Experiment gives bulk AlSb (F-43m) a band gap of 1.62 eV (300 K). Calculations on a (110)-oriented surface of AlSb (space group Cmcm, No. 63) (16.7 Å film) with LDA yield a calculated Eg of 0.00 eV.
Calculations on the (001) surface of Co (space group Fm-3m) (8.7 Å film) with PBEsol yield a mean NN distance of 2.418 Å, a film thickness (nucleus to nucleus) of 6.839 Å and a minimum interatomic distance of 2.410 Å.
With r2SCAN, we obtain for a Zr_Nb center in NbRh (space group P4/mmm, No. 123) (1 in 16) a density of electronic states g(E) within roughly 0.4 eV on either side of the Fermi level of 0.830 states/eV per atom.
With LDA, we obtain for a sheet of Ni2Cl3Br (space group C2/m) (2 layers) (remark: doubtful) an electron effective mass of 1.32 mₑ.
With PBE, we obtain for InGa2P3 (space group Cmc21) a mean atomic volume of 22.5 A^3/atom.
Calculations on a (11-20)-oriented surface of B2NP (space group R3m, No. 160) (8.7 Å film) with PBE (remark: doubtful: it includes the strain energy of another functional's geometry) yield a surface energy of 0.43 J/m².
With RPBE, we obtain for a sheet of Al4TeSeS2 (remark: doubtful) a CBM depth below vacuum of 3.48 eV.
With revPBE, we obtain for a neutral Nb-on-Ta antisite (6-fold site) in Ta2NbN3 (space group P-6) (36-atom cell) a density of electronic states g(E) within roughly 0.4 eV on either side of the Fermi level of 0.123 states/eV per atom.
Measurements on InSe (P63/mmc) find a band gap of 1.34 eV (as the energy of the lowest free exciton, at 17 K, by optical absorption, on a single crystal). With PBE+rVV10L, we obtain for a S_Se center in β-InSe (1 in 16) a calculated width of the largest electronic gap close to EF of 0.414 eV and a calculated highest occupied to lowest unoccupied eigenvalue gap of 0.414 eV.
In experiments on GaSe (phase not stated), the ionisation energy is 5.4 eV. Calculations on a 2D slab of beta-GaSe (space group P63/mmc, No. 194) (3 layers) with PBE+D3(BJ) yield an ionization potential (IP) of 5.30 eV.
With PBE+D3, we obtain for a (001)-oriented surface of K2NiF4-type Ba2PbO4 (13.3 Å film) a CBM depth below vacuum of 2.40 eV.
With PBEsol, we obtain for MgCoF4 (space group Cmmm, No. 65) a largest atomic spin magnetic moment of 2.627 Bohr magnetons.
With PBE, we obtain for a (10-11)-oriented surface of Hf3Sb2S3 (space group P-62m, No. 189) (10.0 Å film) (remark: doubtful: it includes the strain energy of another functional's geometry) a surface energy of 0.44 J/m².
Calculations on the (10-10) surface of Al2GaB3N3P3 (space group P31m) (4.8 Å film) with PW91 yield a CBM depth below vacuum of 3.98 eV.
With PBEsol, we obtain for an In_Al^{0} center in ordered In0.25Ga0.25Al0.5N (space group P-42m, No. 111) (32-atom cell, from the pure elements) a formation energy of 3.14 eV.
With PBEsol, we obtain for a (110)-oriented surface of Heusler Co2NiGe (space group Fm-3m, No. 225) (7.9 Å film) a surface energy of 1.97 J/m².
With PBE, we obtain for ordered ScCdIn0.5Ga0.5C2 (space group I-42m, No. 121) (remark: doubtful) a mean clamped-ion dielectric constant of 13.48 and a direction-averaged n(0) of 3.671.
Calculations on a Sr_La center in CeLaFe2Si2 (space group P4mm, No. 99) (1 in 4) with LAK (remark: doubtful: it includes the strain energy of another functional's geometry) yield a substitutional energy of 1.09 eV.
Calculations on a neutral Te vacancy in PtTe (space group R-3m) (28-atom cell, Pt-rich) with MACE-MPA-0 (machine-learned potential) (remark: doubtful: it includes the strain energy of another functional's geometry) yield a formation energy of 1.31 eV.
Calculations on a Ge_Si^{0} center (site 2 of 5) in Ge2Si5 (space group C2/m, No. 12) (42-atom cell, Si-rich) with PBEsol yield a formation energy of -0.01 eV.
Experimentally, Ru2B3 (P63/mmc) has a = 2.905, c = 12.812 Å (hexagonal) and a density of 8.32 g/cm³ (hexagonal, theoretical density). With PBEsol, we obtain for Ru2B3 (space group P63/mmc, No. 194) a unit-cell parameter a of 2.892 Å, a unit cell dimension c of 12.75 Å, a ρ of 8.439 g/cc, a mean NN distance of 2.044 Å and a minimum interatomic distance of 1.845 Å.
With PBEsol, we obtain for a thin (001)-oriented layer of ScAg2 (about 14 Å thick, with Zn for the outermost Ag) a density of electronic states g(E) within roughly 0.2 eV on either side of the Fermi level of 0.752 states/eV per atom.
Calculations on Mn2PAsS6 (space group Cm) with rev-vdW-DF2 yield a mean interlayer spacing ⟨d⟩ of 6.234 Å.
With PBEsol, we obtain for the (110) surface of TiCoBi (space group F-43m) (10.5 Å film) a surface energy of 1.64 J/m².